Computed values

Crystal  Space group  Case  experiment  Method  Remark  Result
MoIrAgCu  P3m1  -  -  PBE  -  enthalpy of formation 0.07 eV per atom
CdZnSSe  Pmm2  +2.25% biaxial strain in the (100) plane  -  PBEsol  doubtful: the result may have an error that comes from the set-up or the analysis  lowest zone-center optical phonon frequency (negative if imaginary) 56.85 cm^-1
Ca₂CrO₄  I4/mmm  +3% biaxial strain in the (001) plane, other dimensions held  -  PBE  -  mean density of states in a window of roughly ±0.2 eV centred on E_F 0.464 states/eV per atom; near-E_F spin polarization 99.54 %; largest atomic spin magnetic moment 1.845 Bohr magnetons; total energy per atom referenced to zero strain 20.65 meV atom⁻¹; average of the two in-plane principal stresses (tension taken as positive) 8.703 GPa
ordered Ge₀.₈₇₅Sn₀.₁₂₅  R3  -  Ge0.875Sn0.125 (alloy, Fd-3m): band gap 0.49 eV (film, 4 K, photoluminescence peak)  GFN1-xTB (tight binding)  -  calculated band gap 0.00 eV
Mn₅C₂  C2/c  -  -  PW91  -  mean density of states in a window of roughly ±0.4 eV centred on E_F 1.134 states/eV per atom
HfV2O7  Pa-3  +2.4% biaxial strain in the (111) plane  -  HSE06  -  calculated E_g^dir 3.973 eV
trigonal Te  P3121  -1.5% uniaxial strain along [11-20]  unstrained Te (P3121): volume 33.94 Å³/atom (diffraction)  PET-OMAD-S (machine-learned potential)  -  volume per atom 31.6 Å³/atom
ZnCdW₂O₈  P2  -1.6% uniaxial strain along [100]  -  SevenNet-l3i5 (machine-learned potential)  -  volume per atom 12.4 Å³/atom